We ran r2SCAN+rVV10 on orthorhombic Al6Mn (-0.8% [010] uniaxial strain) and found that its theoretical band gap is 0.00 eV. Measurements on unstrained Al6Mn (Cmcm) find a band gap of 0 eV (metallic, no gap).
When rock salt yttrium nitride (-0.5% (111) biaxial strain) is calculated with evGW0@r2SCAN, the theoretical band gap is 0.86 eV. When unstrained YN (Fm-3m) is measured, the band gap is 1.5 eV.
When NaPbLaBr6 (P3) is calculated with B3LYP, the theoretical band gap is 4.68 eV.
When orthorhombic ZnSn3O4 (Amm2, no. 38) is calculated with DD-r2SCANH, the theoretical band gap is 1.69 eV.
When orthorhombic PtRu (Pmma, no. 51) is calculated with DFT-HSE06, the theoretical band gap is 0.00 eV.
When Rh2Ga2Sn (P-3m1) is calculated with r2SCAN+SOC, the theoretical band gap is 0.00 eV.
When triclinic Zr2HfS5Te (P1, no. 1) (P1-type order, 67% pairs of dissimilar atoms) is calculated with HSE06+D3, the theoretical band gap is 1.38 eV.
We ran DFT-r2SCAN on rhombohedral NiCu3PdSc (R3m, no. 160) (+1.5% (0001) biaxial strain) and found that its theoretical band gap is 0.00 eV.
We ran MGGAC on orthorhombic GaAl (Amm2, no. 38) and found that its theoretical band gap is 0.00 eV.
We ran DSH on NaHgS (C2/m) (on the lattice of NaHgSe) and found that its theoretical band gap is 3.01 eV.
When rhombohedral CSi5 (R32, no. 155) is calculated with DFT-HSE06, the theoretical band gap is 0.78 eV.
When rhombohedral Al7Cd2Y3 (R-3m, no. 166) is calculated with DFT-HSE06, the theoretical band gap is 0.00 eV.
We ran HSE06+D3 on orthorhombic nitrosyl chloride (Pnma, no. 62) (P = 1 GPa) and found that its theoretical band gap is 2.68 eV.
We ran GW (G0W0@HSE06) on rhombohedral WTl6O12 (R-3, no. 148) and found that its theoretical band gap is 1.26 eV.
We ran LDA (VWN) on LaMn2Si2C (P4/mmm) (spins ferromagnetic) and found that its theoretical band gap is 0.00 eV.
We ran PBE0 on tetragonal magnesium hexafluorozirconate (P4/mmm, no. 123) (+1.6% (001) biaxial strain) and found that its theoretical band gap is 2.59 eV.
When trigonal HfCu2P2 (P-3m1, no. 164) (-1% (0001) biaxial strain) is calculated with DFT-r2SCAN, the theoretical band gap is 0.00 eV.
When tetragonal Ga4NPAs2 (I-42m, no. 121) is calculated with DFT-PBEsol, the theoretical band gap is 0.00 eV.
We ran WC on pyrite-type ruthenium dioxide and found that its theoretical band gap is 0.00 eV. When RuO2 (P42/mnm) is measured, the band gap is 0 eV (a metal, no gap).
We ran HISS on rhombohedral MoMn2N (R3m, no. 160) and found that its theoretical band gap is 0.00 eV.
When triclinic Zn3P2O8 (P-1, no. 2) (-2.25% [010] uniaxial strain) is calculated with B3PW91, the theoretical band gap is 5.57 eV.
When K2ZrTaO6 (Fm-3m) is calculated with HSEsol, the theoretical band gap is 0.00 eV.
When C5H7Cl2N5 (Pnma) is calculated with HSE06+D3, the theoretical band gap is 3.98 eV.
When Cs2PtC6N6 (P-31m) is calculated with DFT-r2SCAN, the theoretical band gap is 6.00 eV.
When V2CoIrSi2 (P-4m2) (-2% uniaxial strain along [110]) is calculated with B1WC, the theoretical band gap is 0.97 eV.
We ran WC on cubic UMgBa2O6 (Fm-3m, no. 225) and found that its theoretical band gap is 2.11 eV.
We ran MS2 on tetragonal silver bismuth telluride (P4/mmm, no. 123) and found that its theoretical band gap is 0.00 eV. As measured, AgBiTe2 (rocksalt (B1), Fm-3m) has a band gap of 0.3 eV.
When monoclinic Sn2HfTe6 (C2/m, no. 12) (-1% [001] uniaxial strain) is calculated with MS-B86bl, the theoretical band gap is 0.00 eV.
We ran TPSS on In4SnC2Te (P-6m2) and found that its theoretical band gap is 0.00 eV.
We ran PBEsol+SOC on trigonal Cd2BeSe2Te (P3m1, no. 156) and found that its theoretical band gap is 0.74 eV.
We ran B1WC on monoclinic sodium octafluorotantalate (C2/c, no. 15) (-2% (100) biaxial strain) and found that its theoretical band gap is 6.85 eV.
When tetragonal InNa2BO4 (I-4, no. 82) is calculated with PBEsol+D3, the theoretical band gap is 2.48 eV.